Task: estimate the PBEsol result for the (10-10) surface of w-BN (space group P63mc) (6.6 Å film).
Answer: ionization energy 5.71 eV

Q: What does HSE06@PBE give for a CuPt-ordered In0.5Al0.5P(11-20) slab (space group R3m, #160) (slab thickness = 4.0 Å)?
A: The ionization energy is 6.17 eV.

In experiments on K3Sb (phase not stated), the ionisation energy is 2.6 eV (film, photoelectric threshold energy, photoemission threshold).
Task: estimate the LDA result for a cubic K3Sb(110) slab (slab thickness = 14.5 Å).
Answer: ionization energy 3.00 eV

Measurements on AgCl (Fm-3m) find an ionisation energy of 7.55 eV (UPS).
Task: estimate the r²SCAN result for a B1 AgCl(110) slab (slab thickness = 15.4 Å).
Answer: ionization energy 5.86 eV

Q: What does HSE06@PBE give for a tetragonal ZrSiO4(110) slab (space group I41/amd, #141) (slab thickness = 4.6 Å)?
A: The ionization energy is 9.03 eV.

Task: estimate the HSEsol result for a free-standing 2D crystal of monoclinic ordered Sc2Se0.5Te2.5 (space group Cm, #8) (1L).
Answer: ionization energy 5.78 eV

Q: What does PW91 give for the (010) surface of In2Ga2PAs3 (space group Cm) (6.2 Å film)?
A: The ionization energy is 5.01 eV.

Task: estimate the HSE06@PBE result for an antifluorite Na2Se(110) slab (space group Fm-3m, #225) (slab thickness = 4.8 Å).
Answer: ionization energy 5.00 eV

Q: What does PBE+D3(BJ) give for a sheet of As (space group Cmce) (1 layer)?
A: The ionization energy is 4.08 eV.

Q: What does RPBE give for an orthorhombic ordered AlP0.6As0.4(100) slab (space group Imm2, #44) (slab thickness = 7.9 Å)?
A: The ionization energy is 5.55 eV.

Task: estimate the LDA result for a trigonal SnSi5(11-20) slab (space group P3m1, #156) (d_slab = 7.9 Å, hydrogen termination).
Answer: ionization energy 4.80 eV

Task: estimate the PBE result for a free-standing 2D crystal of Mo3S4Se2 (remark: doubtful).
Answer: ionization energy 5.46 eV

Task: estimate the HSE06 result for a slab model of the (001) surface of ordered Sn0.5Ge0.5O2 (t_film ≈ 8 Å, surface ∥ parent {101}_tet, Se replacing the outermost O).
Answer: ionization energy 5.90 eV

Q: What does HSE06 give for a neutral Se vacancy in a sheet of PtSe2 (36-atom cell) (remark: doubtful)?
A: The ionization energy is 5.66 eV.

Task: estimate the PBE result for a hexagonal Hg(11-20) slab (space group P6/mmm, #191) (slab thickness = 5.6 Å).
Answer: ionization energy 4.34 eV

Q: What does r²SCAN give for a cubic NbYBa2O6(110) slab (space group Fm-3m, #225) (slab thickness = 8.9 Å)?
A: The ionization energy is 5.50 eV.

Q: What does HSE06 give for Sb substituting for Pb (Sb_Pb) in a sheet of PbBr2 (with 6.25% antimony)?
A: The ionization energy is 4.69 eV.

As measured, TiO2 (anatase, I41/amd) has an ionisation energy of 7.3 eV (valence band maximum relative to vacuum).
Task: estimate the PBEsol result for the (10-11) surface of TiO2 (space group P3221) (7.8 Å film).
Answer: ionization energy 7.92 eV

Q: What does PBE give for a rhombohedral ordered AlP0.5As0.25Sb0.25(11-20) slab (space group R3m, #160) (slab thickness = 10.1 Å)?
A: The ionization energy is 4.98 eV.

Task: estimate the PBEsol result for a trigonal CuYTe2(11-20) slab (space group P3m1, #156) (slab thickness = 6.4 Å).
Answer: ionization energy 4.65 eV

Q: What does HSE06@PBE give for a cubic ZnS2(001) slab (space group Pa-3, #205) (slab thickness = 6.0 Å)?
A: The ionization energy is 5.86 eV.

Task: estimate the PBE+D3 result for the (11-20) surface of MgZn3O4 (space group P3m1) (8.2 Å film).
Answer: ionization energy 5.95 eV

Experimentally, WS2 (R3m) has an ionisation energy of 5.74 eV (film, 1 layer).
Q: What does PBEsol give for a free-standing 2D crystal of 3R-WS2 (space group R3m, #160) (3L) (remark: doubtful)?
A: The ionization energy is 5.29 eV.

As measured, SnO2 (P42/mnm) has an ionisation energy of 8.6 eV.
Task: estimate the PBEsol result for a tetragonal SnO2(100) slab (space group I4/m, #87) (slab thickness = 5.3 Å).
Answer: ionization energy 6.91 eV

Q: What does LDA give for a monoclinic ordered Sn0.5Ge0.5S(010) slab (space group Cm, #8) (slab thickness = 5.8 Å)?
A: The ionization energy is 4.47 eV.

Task: estimate the HSE06@PBE result for a monoclinic ordered In0.5Ga0.5P0.5As0.5(010) slab (space group Cm, #8) (slab thickness = 10.2 Å).
Answer: ionization energy 5.45 eV

Task: estimate the r²SCAN result for the (001) surface of scheelite-type SrMoO4 (space group I41/a) (6.1 Å film).
Answer: ionization energy 7.29 eV

Q: What does PBEsol give for a 2H-Si0.5Ge0.5(11-20) slab (d_slab = 11.9 Å, hydrogen termination)?
A: The ionization energy is 4.48 eV.

Task: estimate the r²SCAN result for the (001) surface of stranskiite (Zn2CuAs2O8) (slab thickness = 18.8 Å).
Answer: ionization energy 7.63 eV

Q: What does HSE06 give for a monoclinic ordered Hf0.5Ti0.5O2(001) slab (space group P2/c, #13) (slab thickness = 10.2 Å)?
A: The ionization energy is 7.07 eV.

In the lab, SnO (P4/nmm) shows an ionisation energy of 4.65 eV (film, p-type, measured in air, photoelectron spectroscopy in air).
Q: What does rev-vdW-DF2 give for a free-standing 2D crystal of romarchite (SnO) (5L)?
A: The ionization energy is 4.41 eV.

Task: estimate the PBEsol result for a tetragonal ordered Hf0.5Zr0.5O2(110) slab (space group I41/a, #88) (slab thickness = 7.1 Å).
Answer: ionization energy 5.84 eV